formula  space group  case  theory  remark  result  lab value
Cu1 Ir1 Sn2 Ti2  I-42d  -  r²SCAN  -  shear elastic modulus 66 GPa; E 169 GPa  -
BaZrO3 (barium zirconate)  R-3  -  HSE  -  calculated bandgap energy 5.88 eV  BaZrO3 (Pm-3m): band gap 5.02 eV (powder, diffuse reflectance)
ZnO, doped with 10^18 cm⁻³ Li, grown at 1100 °C with anion share 0.8  -  -  Ours   (r2SCAN)  -  electron chemical potential at room temperature 0.177 eV; acceptor level E_A 0.234 eV; base-10 logarithm of the compensating charge per cubic centimeter 13.09; chemical-potential supersaturation -1.14 eV  -
tetragonal bismuth oxyiodide(001) surface  P4/nmm  -  r2SCAN+rVV10  -  IP 6.60 eV  -
CuAlGe  R-3m  (0001) surface  r²SCAN  -  surface energy 0.56 J/m²  -
Cs1 Ge1 Ir1 Rb1  P3m1  -  r²SCAN  -  mass density 5.46 g/cm3; energy above the lowest-energy combination of other phases 312 meV/atom; cohesion energy 3.05 eV atom⁻¹; total density of states (TDOS) at E_F 0.48 per eV per atom  -
Ca4 P4 Si1  P-43n  -  HSE  -  calculated minimum direct band gap 1.93 eV  -
Al1 F6 Tl1  R-3  -  r2SCAN with spin-orbit coupling  -  r2SCAN spin splitting at the valence band maximum 0.000 meV; α_R (VBM, r2SCAN) 0.00 eV Å; conduction-band-edge spin splitting calculated with r²SCAN 0.000 meV; Rashba parameter at the conduction band minimum (r2SCAN) 0.00 eV Å; valley splitting Δ_v of the valence band edge at the r²SCAN level 0.000 meV  -
F|Si4|CH3 at +1.5% strain with 17×10¹² holes per cm²  -  -  Ours   (LDA, charged gate)  -  electric-field-induced band gap shift 15 meV; V_G -3.55 V; capacitance equivalent thickness 1.78 nm  -
Ag4 Ba4 Pd9  R-3m  -  r²SCAN  -  volume 21.8 Å3/atom  -
Na2WO4 (sodium tungstate)  Fd-3m  -  r²SCAN  -  self-trapping energy for holes 0.58 eV; hole polaron level depth (ε_pol − E_VBM) 1.45 eV  -
Ni2 S6 Ta9  P-62m  -  r²SCAN  -  magnetic moment 0.00 Bohr magnetons per atom  -
Cl6 Ho1 Y1(101) surface  F222  -  r2SCAN+rVV10  -  CO adsorption energy with the functional used in this calculation -0.52 eV  -
BaPt2  P6/mmm  -  GGA-PBE  -  volume 26.4 Å3/atom  -
Cd defect in 2e17 cm⁻³ doped Ga17In19N36 of thickness 1000 nm  -  -  HSE06 multiphonon and radiative capture in SRH statistics  -  log₁₀ of the SRH-limited carrier lifetime -5.85 s  -
Ni1 Pt6 V1  Pm  -  r²SCAN  -  volume 14.6 Å3/atom  -
Co2 P3  Cmc21  no spin  r²SCAN  -  volume 12.6 Å3/atom  -
Cl6 Ga1 Rh1  Fdd2  -  HSE  -  calculated minimum direct band gap 3.59 eV  -
Br1 Cl1 Mn1  P21/c  -  r2SCAN+rVV10  -  magnetic moment 0.00 Bohr magnetons per atom  -
MgO: MgO with 1 B and 1 N added, and 2 Mg and 1 O removed, in charge state −2, structure 0935db  -  -  Ours   (PBEsol)  -  E − E_start -0.91 eV  -
Ga3InAs4 structure under an imposed strain of +2%  -  -  golden rule with model ε(q) on k·p from HSE with spin-orbit coupling, exact exchange interpolated by composition  -  log10 of the direct Auger recombination coefficient for electrons -29.94 cm⁶/s  -
PtCu  P4/mmm  -  GGA-PBE  -  ΔE_f -0.12 eV atom⁻¹  -
NH-bridged silicon dimer terminated by HO (left) and H (right)  -  -  GGA-PBE  -  destabilisation due to strain and steric congestion -0.03 eV per dimer; ionization potential 4.15 eV  -
lithium-doped CuBr containing 30 mol% CuI, with a dopant concentration of 10^16 cm⁻³, grown at 100 °C and anion share 0.7  -  -  VASP (PBEsol with hybrid band edges)  a lower limit  base-10 logarithm of the equilibrium solubility in cm⁻³ 21.50  -